Task: estimate the PBEsol result for Pb2ZrNbO6 [Fm-3m, no. 225] (remark: doubtful: it includes the strain energy of another functional's geometry).
Answer: formation energy per atom -2.27 eV per atom

Q: What does LDA give for Pd3P2S8 [P-3m1, no. 164]?
A: The mh* (harmonic average over directions) is 1.195 m0.

Q: What does r2SCAN give for tiemannite (HgSe) (under 1 GPa pressure) (remark: without LO-TO splitting)?
A: The ω_max(Γ) is 121 cm⁻¹.
Measurements on HgSe (F-43m) at ambient pressure find a highest zone-centre phonon of 133 cm⁻¹ (90 K, Raman scattering).

Q: What does PET-OMAD-S (machine-learned potential) give for BaZrAl4Ge4 [P2/m, no. 10] (-1% (001) biaxial strain)?
A: The V/N is 21.0 Å³/atom.

Q: What does SCAN give for fcc Pd?
A: The bulk elastic modulus is 194 GPa.
Measurements on Pd (Fm-3m) find a bulk modulus of 180.8 GPa (300 K).

Q: What does r2SCAN give for HfN [P63/mmc, no. 194] (-1.6% [0001] uniaxial strain) (remark: without LO-TO splitting)?
A: The ω_max(Γ) is 689 cm⁻¹.

Q: What does r2SCAN give for wurtzite InAs?
A: The V/N is 28.5 Å³/atom.
As measured, InAs (F-43m) has a volume of 27.79 Å³/atom (diffraction).

Q: What does HSE06@PBE give for Sn3SSe5 [P3m1] (-1% biaxial strain in the (0001) plane)?
A: The theoretical VBM–CBM gap is 1.09 eV.
When unstrained Sn3SSe5 (alloy, P-3m1) is measured, the optical gap is 1.41 eV (300 K, piezoreflectance).

Q: What does PBE give for TaRu [R-3m, no. 166]?
A: The density of electronic states g(E) within roughly 0.2 eV on either side of the Fermi level is 1.085 states/eV per atom and the mean magnitude of the group velocity on the Fermi surface is 4.769 10⁵ m/s.

Q: What does PBEsol give for t-Te?
A: The V/N is 32.1 Å³/atom.
As measured, Te (P3221) has a volume of 33.94 Å³/atom (diffraction).

Q: What does PBEsol give for a sheet of GaSe (+0.75% biaxial strain in its plane) (remark: without LO-TO splitting)?
A: The ω_max(Γ) is 303 cm⁻¹.

Task: estimate the PBEsol result for MgZnSeTe [R3m].
Answer: formation energy per atom -0.61 eV per atom

Task: estimate the PBE result for rutile HfO2.
Answer: density 9.040 g/cm^3, average nearest-neighbour interatomic distance 2.106 Å, unit cell dimension a 4.885 Å and lattice parameter c 3.241 Å
As measured, HfO2 (phase not stated) has a density of 10 g/cm³.

Task: estimate the LDA result for MgZn3S4 [Pm-3m, no. 221] (remark: doubtful).
Answer: density of electronic states g(E) within roughly 0.2 eV on either side of the Fermi level 0.110 states/eV per atom

Task: estimate the PBEsol result for Al4PAs2Sb [Cm, no. 8] (remark: doubtful).
Answer: electron effective mass m* 0.32 m0

Q: What does HSEsol give for a sheet of AlPSe2Te2?
A: The theoretical VBM–CBM gap is 0.00 eV.

Task: estimate the PBEsol result for Zr4Al3C6 [P63/mmc].
Answer: V/N 12.1 Å³/atom

Task: estimate the PBE result for Pt2GeSi [P4/mmm, no. 123].
Answer: Debye temperature (elastic) 145.4 K

Q: What does PBE+U give for Ba2CoBiO6 [I4/mmm]?
A: The highest spin moment of any atom is 2.910 Bohr magnetons.

Q: What does GFN1-xTB (tight binding) give for Pb6HgZnSe8 [P2/m]?
A: The V/N is 25.1 Å³/atom.

Task: estimate the PW91 result for Fe9Pt2Pd [P4/mmm, no. 123].
Answer: density of electronic states g(E) within roughly 0.4 eV on either side of the Fermi level 1.101 states/eV per atom, near-EF spin polarization -54.79 % and highest spin moment of any atom 2.699 Bohr magnetons

Task: estimate the PET-OMAD-S (machine-learned potential) result for In5PAs4 [R3m, no. 160].
Answer: formation energy per atom -0.19 eV per atom

Q: What does PBE give for CsCl-type ScAg?
A: The density of electronic states g(E) within roughly 0.2 eV on either side of the Fermi level is 0.865 states/eV per atom, the mean magnitude of the group velocity on the Fermi surface is 4.328 10⁵ m/s, the VRH shear modulus G is 28.22 GPa, the Young's modulus (Voigt–Reuss–Hill average) is 75.88 GPa, the single-crystal elastic constant C11 is 101.2 GPa and the single-crystal elastic constant C12 is 71.44 GPa.

Task: estimate the MEAM (force field) result for 2H-AlN (-0.5% [1-100] uniaxial strain).
Answer: strain energy 0.149 meV/atom and uniaxial stress (tension positive) -0.920 GPa